DFT results

formula, symmetry, system, functional, modulus of rigidity [GPa], E-modulus [GPa], measured
Ba2ZrTiO6, Fm-3m, -, r2SCAN, 108, 267, -
Al4Nb2Tb, "I4/mmm, #139", -, r2SCAN, 81, 197, -
Li2Cd2O3, R-3m, -, r2SCAN, 55, 142, -
CoNi3Ge4, P21/m, -, r2SCAN, 74, 192, -
Sn2V, "Fddd, #70", -, PBEsol, 58, 148, -
monoclinic MoGd2O6, -, -, r2SCAN, 55, 142, -
PtRu2, "P6_3/mmc, #194", -, r²SCAN+rVV10, 126, 333, -
sulvanite NbCu3Te4, "P-43m, #215", -, r²SCAN+rVV10, 25, 62, -
MgK2Te2, "Ibam, #72", spin polarisation off, r2SCAN, 7.7, 20.2, -
Ti3C2, "P-3m1, #164", -, r2SCAN, 52, 141, -
Lu2BaO4, "Pnma, #62", -, r²SCAN+rVV10, 72, 185, -
Zn4SeS3, "I-42m, #121", -, r²SCAN+rVV10, 34, 89, -
La4Zn3Bi8, I-42m, -, r²SCAN+rVV10, 30, 76, -
SnCdGeAsP, "P1, #1", -, r²SCAN+rVV10, 31, 81, -
Zn2NBr, "Pna2_1, #33", -, r²SCAN+rVV10, 26, 68, -
AlBi5GeO12, "C2, #5", -, r2SCAN, 38, 104, -
Zr3Y2Ge4, "Pnma, #62", -, LDA, 67, 170, -
CuYS2, "P3m1, #156", -, r2SCAN, 37, 97, -
Mn3Co2O8, "Pmn2_1, #31", -, r2SCAN, 69, 181, -
Ga2TeS2, "Cc, #9", -, r²SCAN+rVV10, 26, 64, -
Fe53As, "R32, #155", -, r2SCAN, 51, 137, -
khatyrkite (Al2Cu), -, -, r2SCAN, 43, 114, "shear modulus = 41.4 GPa (4.2 K, ultrasonic pulse-echo), Young's modulus = 110 GPa"
AlPdLi2, "F-43m, #216", -, PBEsol, 33, 86, -
potarite (HgPd), -, -, r2SCAN, 36, 100, -
Li2GeS3, "Cmc2_1, #36", -, r2SCAN, 18, 46, -
B2 InNi, -, -, r2SCAN, 46, 124, -
InPt2Ac, "P6_3/mmc, #194", -, r2SCAN, 34, 91, -
RuO2, Pa-3, -, r2SCAN, 160, 399, -
Rh2YGe2, "I4/mmm, #139", -, PBEsol, 71, 184, -
Cu3AlSe4, I-42m, -, r2SCAN, 17, 48, -
SrNi2P2O8, "P-1, #2", -, r²SCAN+U, 48, 121, -
SnInAgS4, "Imma, #74", -, r2SCAN, 24, 65, -